Calculated properties

crystal & symmetry & functional & remark & result & experiment \\
\hline
LiC5H3O2N4·2H2O & P1 & r2SCAN and r2SCAN+rVV10 & - & max. polar LO freq. 3477 cm⁻¹ & - \\
monoclinic O3 Pb1 S1 & P21/m & r2SCAN & without LO-TO splitting & top zone-centre optical mode 937 cm⁻¹ & highest zone-centre phonon = 935 cm⁻¹ (Raman) \\
Zn5Te4S & Imm2 & r2SCAN+rVV10 and r2SCAN & - & max. longitudinal piezo coefficient e 0.08 C m⁻²; piezoelectric coefficient d_33 maximized over crystal orientation 0.9 pC/N; largest shear piezoelectric strain coefficient 1.4 pC/N; magnitude of the hydrostatic piezoelectric coefficient d_h 0.5 pC/N; largest longitudinal open-circuit electric field per unit uniaxial stress 10.3 mV m/N; (k_t²)_max 0.1 % & - \\
monoclinic F7 Pa1 Rb2 & C2/c & r2SCAN & - & phonon contribution to the Helmholtz free energy (T = 50 K) 39 meV per atom; phonon contribution to the Helmholtz free energy (T = 100 K) 35 meV per atom; phonon contribution to the Helmholtz free energy (T = 200 K) 17 meV per atom; phonon contribution to the Helmholtz free energy (T = 298 K) -11 meV per atom; phonon contribution to the Helmholtz free energy (T = 600 K) -137 meV per atom; phonon contribution to the Helmholtz free energy (T = 1000 K) -364 meV per atom & - \\